{"compound": "cubic lithium magnesium nitride", "space_group": "F4̄3m", "system": "(110) face, 3.5 Å thick film", "method": "r2SCAN", "theoretical minimum direct band gap [eV]": 1.457, "experiment": "bulk LiMgN (alloy, Fm-3m): band gap 3.2 eV (photoacoustic spectroscopy)"}